First-principles data

As measured, bulk CeNbO4 (monoclinic fergusonite, C2/c) has a band gap of 3.25 eV (powder, 300 K, diffuse reflectance). With HSE, we obtain for a (010)-oriented surface of fergusonite cerium orthoniobate (t_film = 5.6 Å) (remark: doubtful) a calculated band gap of 4.05 eV. Calculations on the (11-20) surface of Cs3K2AgSb2 (space group R-3m) (9.3 Å film) with r²SCAN yield a calculated band gap of 0.51 eV. Calculations on monoclinic MgPbAsO4Cl (space group C2/c) with HSE yield a calculated band gap of 4.35 eV. Calculations on monoclinic VBa2S4 (space group P21/m) with vdW-DF2 yield a calculated band gap of 0.00 eV. Calculations on a free-standing 2D crystal of monoclinic In2Bi2Sb2Te9 (space group Cm) (1L) with HSE06+D3(BJ) yield a calculated band gap of 0.63 eV. As measured, CaI2 (P-3m1) has a band gap of 6.0 eV. Calculations on CdI2-type CaI2 (space group P-3m1) with MGGAC yield a calculated band gap of 4.68 eV. Calculations on tetragonal PdSrSi3 (space group I4mm) with HSE yield a calculated band gap of 0.00 eV. With SCAN+rVV10, we obtain for the (110) surface of HfZrAuAg (space group P4mm) (4.9 Å film) a calculated band gap of 0.00 eV. With r2SCAN+SOC, we obtain for the (100) surface of Cu2SiTe3 (space group Imm2) (4.2 Å film) a calculated band gap of 0.88 eV. With vdW-DF-C09, we obtain for a slab cut parallel to the (100) plane of gallium(III) antimonide (GaSb) (about 14 Å thick, with phosphorus in place of the outermost antimony) a calculated band gap of 0.00 eV. Calculations on a slab cut parallel to the (110) plane of Ag2RhSr4 (approximately 13 Å thick, indexed in the ordered unit cell, with Ca on the outermost Sr sites) with HSE yield a calculated band gap of 0.00 eV. Calculations on a (010)-oriented surface of monoclinic AlGa2AsTe3 (space group Cm) (t_film = 6.1 Å) with HSE yield a calculated band gap of 0.65 eV. With HSE, we obtain for a slab cut parallel to the (110) plane of SnPd2Hf (approximately 9 Å thick) a calculated band gap of 0.00 eV. With DD-RSH-CAM, we obtain for KAlTe2 (space group C2/c) a calculated band gap of 3.40 eV. With r2SCAN+D4, we obtain for monoclinic InSbS (space group C2/m) a calculated band gap of 1.12 eV. Calculations on a (001)-oriented surface of orthorhombic bismuth oxysulphide (Bi2O2S) (space group Pnnm) (t_film = 9.5 Å) with vdW-DF3-opt1 yield a calculated band gap of 0.49 eV.